First-principles data

Au2ZnSiSe4 (space group Pmn21), -3% uniaxial strain along [001] by r2SCAN meta-GGA -> calculated band gap 1.2 eV
L21 TiCo₂Sn by rSCAN -> calculated band gap 0.0 eV
InBiS₂ (space group R-3m), under biaxial strain of +1.6% in the (0001) plane by HSE06 hybrid DFT -> calculated band gap 0.0 eV
InSbF₆ (space group C2/m), uniaxial strain ε = -1.5% along [100] by DFT (PBEsol) -> calculated band gap 2.8 eV
C₃₆H₃₀N₄ (space group P-1) by TM -> calculated band gap 0.6 eV
CuAl₆ (space group I4/mmm), under biaxial strain of -1.5% in the (001) plane by OFR2 -> calculated band gap 0.0 eV
ordered BiScSe₂Te₀.₂₅S₀.₇₅ (space group Pm) by HSE06+D3(BJ) -> calculated band gap 1.4 eV
NiPdAuZn₃ (space group I4/mmm), under biaxial strain of -0.75% in the (110) plane by r2SCAN meta-GGA -> calculated band gap 0.0 eV
MoTiS₂Se₂ (space group P-6m2) by optB88-vdW -> calculated band gap 0.0 eV
Li2O (space group Pnma), +1.5% uniaxial strain along [001] by DFT-LDA -> calculated band gap 5.6 eV; vs experimental value: unstrained Li2O (Fm-3m): band gap = 8.0 eV
Mn2IrRh2PtAl2 (space group P-4m2), P-4m2 order with 67% unlike pairs by PBEsol+DMFT -> calculated band gap 0.0 eV
PbBF5 (space group Pmn21), on the lattice of BaBF5 by HSE06 hybrid DFT -> calculated band gap 6.9 eV
VHf3S4Te4 (space group P3m1), +3.6% shear strain between [11-20] and [0001] by r2SCAN+rVV10 -> calculated band gap 0.0 eV
MgY₂S₃ (space group P-3m1) by DFT-LDA -> calculated band gap 0.0 eV
Mg₂NbN₃ (space group Cmce) by HSE06 hybrid DFT -> calculated band gap 2.4 eV
SnGe₄Si₇ (space group P3m1), under biaxial strain of +1.5% in the (0001) plane by HSE06 hybrid DFT -> calculated band gap 0.5 eV